In2Te3 (space group P21/m) by DFT-PBEsol => atomic volume 32.2 Å³ per atom [measured: In2Te3 (F-43m): volume = 35.18 Å³/atom (diffraction)]
LiZrNO (space group P-6m2, No. 187) by DFT-PBEsol => atomic volume 12.0 Å³ per atom
W2Mo2S7Se (space group P3m1), -1.5% biaxial strain in the (0001) plane by r²SCAN+D3(BJ) => atomic volume 17.8 Å³ per atom
RhIr2 (space group I4/mmm, No. 139) by vdW-DF2 => atomic volume 15.7 Å³ per atom
SnTiO3 (space group P21/m, No. 11) by PET-OMAD-S (machine-learned potential) => atomic volume 14.1 Å³ per atom
SrCaCdAsSb (space group Cmc21, No. 36) by DFT-HSE06 => atomic volume 29.7 Å³ per atom
Cs2AgNbSe4 (space group Fddd, No. 70) by PET-MAD-S 1.6 (machine-learned potential) => atomic volume 35.7 Å³ per atom [measured: volume = 34.89 Å³/atom (diffraction)]
PbSnSSe (space group P2/m, No. 10) by PET-OMat-S (machine-learned potential) => atomic volume 27.5 Å³ per atom
TiNbMoCu (space group F-43m, No. 216), (001) in-plane biaxial strain of -1% by PET-MAD-S 1.6 (machine-learned potential) => atomic volume 15.3 Å³ per atom
Au7Pt (space group Fm-3m, No. 225) by MS2 => atomic volume 16.6 Å³ per atom
Hf2ZrSe2Te4 (space group P3m1, No. 156), under uniaxial strain of +1.6% in the [11-20] direction by r²SCAN+D3(BJ) => atomic volume 29.3 Å³ per atom
Zn2Ge (space group Fm-3m, No. 225) by PET-MAD-S 1.6 (machine-learned potential) => atomic volume 17.8 Å³ per atom
Sc2PdCu (space group P4/mmm) by r²SCAN+rVV10 => atomic volume 17.3 Å³ per atom
Rb2LiTcO4 (space group I-4, No. 82) by r²SCAN+D3(BJ) => atomic volume 16.3 Å³ per atom
lithium oxide (space group Fm-3m, No. 225) by PET-OMat-S (machine-learned potential) => atomic volume 8.3 Å³ per atom [measured: volume = 8.18 Å³/atom (diffraction)]
ordered AlSI0.5Br0.5 (space group P1, No. 1) by r²SCAN+D3(BJ) => atomic volume 28.4 Å³ per atom